- Li5BiO (space group F-43m), at a pressure of 8 GPa: GW (G0W0@PBE) theoretical band gap 1.37 eV
- rock-salt GaAs, lattice parameters set to AlAs values: GGA-PBEsol mean nearest-neighbour (NN) spacing 2.628 angstrom, mean bond length between the Ga site and its 6 nearest neighbours 2.628 angstrom
- InSb3S6 (space group R3m), +2.25% shear strain between [11-20] and [1-100]: PBE+D3(BJ) hole eff. mass (directional harmonic avg.) 0.732 m₀, E_strain 1.026 meV/atom, shear stress τ 0.624 GPa
- 2H-SnS2, sheared by +2.25% between the [11-20] and [0001] axes: MACE-MPA-0+D3(BJ) (machine-learned potential) (remark: without LO-TO splitting) top zone-centre optical mode 320 cm^-1; vs observed: unstrained SnS2 (P-3m1): highest zone-centre phonon 339 cm⁻¹ (single crystal, room-temperature far-infrared reflectivity)
- In2Al2O3S3 (space group R3): MACE-MPA-0 (machine-learned potential) bulk modulus B 87 GPa
- K2TaNbO6 (space group P4mm), +2% equibiaxial strain in (001), other strain components zero: HSE06@PBE theoretical band gap 3.36 eV; vs observed: unstrained KTa0.5Nb0.5O3 (alloy): band gap 3.6 eV
- ordered Al0.5In0.5P (space group P3m1): GGA-PBEsol cell volume per atom 21.1 Å³/atom
- rock-salt ZnS (space group Fm-3m): PET-OMat-S (machine-learned potential) cell volume per atom 16.7 Å³/atom; vs observed: ZnS (8-layer polytype, P63mc): volume 19.71 Å³/atom (diffraction)
- PbZrO2Br2 (space group P4mm): DFT-LDA (remark: doubtful) hole eff. mass (directional harmonic avg.) 0.997 m₀
- MgSn4O5 (space group P63mc): GGA-PBEsol crystallographic density Dx 5.396 g cm⁻³, mean nearest-neighbour (NN) spacing 2.139 angstrom, a-axis length 3.319 angstrom, c lattice constant 37.37 angstrom, mean bond length between the Sn site and its 4 nearest neighbours 2.399 angstrom
- Co3Fe (space group Pm-3m): GGA-PBE cell volume per atom 11.1 Å³/atom
- pyrochlore-type La2Zr2O7, uniaxial [110] strain of -3%: GGA-PBEsol E_strain 9.734 meV/atom, applied uniaxial stress (σ > 0 for tension) -7.258 GPa
- Pb2SnTiO6 (space group P4mm), under biaxial strain of -3% in the (001) plane: GGA-PBE a-axis length 5.499 angstrom, c lattice constant 4.881 angstrom, crystallographic density Dx 7.617 g cm⁻³, mean nearest-neighbour (NN) spacing 2.039 angstrom, shortest Ti nearest-neighbour distance 1.735 angstrom, longest Ti–neighbour distance in the first coordination sphere 1.735 angstrom
- Sn (space group P6_3/mmc): r2SCAN meta-GGA cell volume per atom 35.3 Å³/atom; vs observed: Sn (I41/amd): volume 27.06 Å³/atom (298 K, diffraction)
- half-Heusler YPdBi: r2SCAN meta-GGA (remark: without LO-TO splitting) top zone-centre optical mode 158 cm^-1
- SrCa3Si8 (space group C222), -3.6% uniaxial strain along [010], other dimensions held: r2SCAN meta-GGA density of states within about 0.4 eV of the Fermi energy 0.266 states/eV per atom, E_strain 15.76 meV/atom, applied uniaxial stress (σ > 0 for tension) -7.028 GPa
- SnSiO4 (space group C2), -1.5% biaxial strain in the (100) plane: HSE06@PBE theoretical Eg^dir 4.202 eV
- PtPdSi2 (space group Pmc2_1): GGA-PBE a-axis length 3.557 angstrom, lattice parameter b 6.085 angstrom, c lattice constant 5.624 angstrom, crystallographic density Dx 9.757 g cm⁻³, mean nearest-neighbour (NN) spacing 2.447 angstrom, shortest Si nearest-neighbour distance 2.428 angstrom
- Bi2S3, sheet: rSCAN ionization energy 6.70 eV
- BaSr2Ta3O9 (space group Cmmm): GGA-PBE crystallographic density Dx 8.130 g cm⁻³, mean nearest-neighbour (NN) spacing 2.203 angstrom, a-axis length 5.779 angstrom, lattice parameter b 17.31 angstrom, c lattice constant 4.081 angstrom, mean bond length between the Ta site and its 6 nearest neighbours 2.041 angstrom
- NiGa2O4 (space group R3m), uniaxial [0001] strain of +2.25%: GGA-PBE magnetic moment 0.00 μB/atom
- ordered Si0.5Ge0.5 (space group Pmma): GGA-PBE lowest q = 0 optical phonon frequency ν_opt (minus sign if imaginary) 98.31 cm^-1
- Sc3GaO6 (space group R3), lattice parameters set to In3GaO6 values: PBE0 theoretical Eg^dir 6.550 eV
- ZnSnN2 (space group R-3m), lattice parameters set to ZnGeN2 values: HSE06@PBE theoretical Eg^dir 2.874 eV